Q: What does PET-OMat-S (machine-learned potential) give for rhombohedral Co1 Cu1 Ni2 [R3m, No. 160] (remark: without LO-TO splitting)?
A: The highest optical phonon frequency at Γ is 293 cm^-1.

Experimentally, unstrained KMgF3 (Pm-3m) has a highest zone-centre phonon of 456.7 cm⁻¹ (single crystal, infrared reflectivity at room temperature).
Task: estimate the DFT (PBE) result for cubic perovskite KMgF$_{3}$ (biaxially strained by +0.5% in the (110) plane) (remark: without LO-TO splitting).
Answer: highest optical phonon frequency at Γ 427 cm^-1

Task: estimate the MACE-MPA-0 (machine-learned potential) result for MgNiPCl [I-4m2] (remark: without LO-TO splitting).
Answer: highest optical phonon frequency at Γ 418 cm^-1

Q: What does PBEsol+D3(BJ) give for tetragonal Cd1 Se2 Sn1 [P4/mmm, No. 123] (remark: without LO-TO splitting)?
A: The highest optical phonon frequency at Γ is 145 cm^-1.